Formula  Symmetry  System  Theory  Remark  Result  experiment
Ba2ZrTiO6  Fm-3m  In substituting for Ti, 1 in 4  r2SCAN  doubtful  net spin magnetisation per cell 0.337 μ_B; maximum local spin moment 0.028 μ_B  -
L10 FePt  P4/mmm  -  MS1  -  net magnetization 1.70 μB/atom  net moment = 1.7 μB/atom